Simulation summary

Crystal; Space group; Case; Method; Remark; Result; observed
CsCl-type FeCo; -; -; PET-OMat-S (machine-learned potential); -; "shear modulus (Hill average) 78.68 GPa; Young's modulus (Hill average) 205.8 GPa; elastic constant C11 232.5 GPa; elastic constant C12 151.7 GPa; elastic constant C44 122.6 GPa; Poisson's ratio (Hill average) 0.308"; -
vacancy-ordered double perovskite Cs2PbCl6; Fm-3m; +2.25% uniaxial strain along [111]; PBE; -; volume 35.7 Å³ per atom; unstrained Cs2PbCl6 (Fm-3m): volume = 31.39 Å³/atom (diffraction)
Cd1 O6 Y2 Zr1; No. 14; uniaxial strain ∥ [100]: -3%; HSE06@PBE; -; calculated smallest direct gap 3.667 eV; -
CaHfAu2Sn4; P4/mmm; -; rev-vdW-DF2; without LO-TO splitting; top optical phonon 192 cm⁻¹; -
Ga2 Li1 Sc2; No. 127; +1.2% biaxial strain parallel to (100); PBE; -; calculated band gap 0.00 eV; -
alpha-quartz SiO₂; No. 154; -; PBEsol; -; mean electron mass 0.50 electron masses; SiO2 (amorphous): electron mass = 0.5 m_e (film, tunnelling effective mass, thermally grown thin oxide, Fowler-Nordheim tunnelling)
ZnSnN2; Pm; -; PET-OMAD-S (machine-learned potential); -; volume 13.5 Å³ per atom; -
Al1 As1 Ga2 N4; No. 115; -; PBEsol; -; "density 5.108 g/cm³; mean distance to the nearest neighbour 1.959 Å; lattice constant a 3.216 Å; lattice constant c 9.347 Å; mean distance from the N site to its 4 nearest neighbours 1.991 Å"; -
Bi2 Cl8 Hg3 S2; No. 12; -1% biaxial strain parallel to (001); r2SCAN+D3(BJ); -; volume 26.4 Å³ per atom; unstrained Bi2 Cl8 Hg3 S2 (C2/m): volume = 26.40 Å³/atom (293 K, diffraction)
B1 C1 Os1; No. 186; -; optB86b-vdW; doubtful: it includes the strain energy of another functional's geometry; energy of formation 0.50 eV per atom; -
Ca2 F6 Mg1; No. 71; -; PBE+D3(BJ); doubtful; hole mass (harmonic mean over directions) 2.181 m_e; -
In3 Mg1; No. 221; -; PBEsol; -; volume 23.7 Å³ per atom; -